DFT-PBEsol predicts that hcp Hf (P63/mmc) (+0.5% biaxial strain in the (10-10) plane) (remark: without LO-TO splitting) has a top zone-centre optical mode of 101 1/cm.

DFT-PBEsol gives AlCd$_{3}$ScO$_{6}$ (#160) (remark: without LO-TO splitting) a top zone-centre optical mode of 689 1/cm.

DFT-PBEsol predicts that ZnMg$_{2}$O$_{3}$ (#71) (8 GPa) (remark: without LO-TO splitting) has a top zone-centre optical mode of 517 1/cm.

hybrid DFT (HSE06) predicts that SnCsCl$_{3}$ (#140) (at the lattice parameters of CsSnBr$_{3}$) (remark: without LO-TO splitting) has a top zone-centre optical mode of 201 1/cm.

DFT-PBEsol gives In$_{4}$PAsSb$_{2}$ (#160) (1.5 GPa) (remark: without LO-TO splitting) a top zone-centre optical mode of 300 1/cm.

hybrid DFT (HSE06) predicts that Zr$_{2}$SrBaO$_{6}$ (#44) (at the lattice parameters of BaSrPb$_{2}$O$_{6}$) (remark: without LO-TO splitting) has a top zone-centre optical mode of 753 1/cm.

hybrid DFT (HSE06) gives Pd$_{3}$ScMg$_{2}$ (#123) (uniaxial strain ∥ [110]: -1.5%) (remark: without LO-TO splitting) a top zone-centre optical mode of 311 1/cm.

hybrid DFT (HSE06) predicts that MgYNi4 (F-43m) (remark: without LO-TO splitting) has a top zone-centre optical mode of 304 1/cm.

DFT-PBEsol gives TiAlH6 (R-3) (on the lattice of CrAlH6) (remark: without LO-TO splitting) a top zone-centre optical mode of 1796 1/cm.

N12 predicts that Pb3Sn3S4Se2 (P3m1) (+1% uniaxial strain along [0001]) (remark: doubtful: the differences between the cells may be largely numerical noise or rounding; without LO-TO splitting) has a top zone-centre optical mode of 230 1/cm.

DFT-PBEsol predicts that Hg$_{6}$SeTe$_{5}$ (#115) (remark: without LO-TO splitting) has a top zone-centre optical mode of 147 1/cm.

PET-MAD-S 1.6 (machine-learned potential) predicts that B$_{3}$N$_{2}$P (#119) (12 GPa) (remark: without LO-TO splitting) has a top zone-centre optical mode of 1094 1/cm.

MACE-MPA-0 (machine-learned potential) predicts that ordered Hg$_{0.5}$Zn$_{0.5}$Se (#26) (remark: without LO-TO splitting) has a top zone-centre optical mode of 196 1/cm.

DFT-PBEsol predicts that scheelite-type WBaO$_{4}$ (#88) (initialized in the C2/c phase) (remark: without LO-TO splitting) has a top zone-centre optical mode of 917 1/cm. Experiment gives WBaO4 (I41/a) a highest zone-centre phonon of 926 cm⁻¹ (scheelite, single crystal, 300 K, Raman scattering).

hybrid DFT (HSE06) predicts that BiMgAu (#156) (remark: without LO-TO splitting) has a top zone-centre optical mode of 210 1/cm.

DFT-PBEsol gives Mo$_{4}$Nb$_{3}$ (#160) (remark: without LO-TO splitting) a top zone-centre optical mode of 256 1/cm.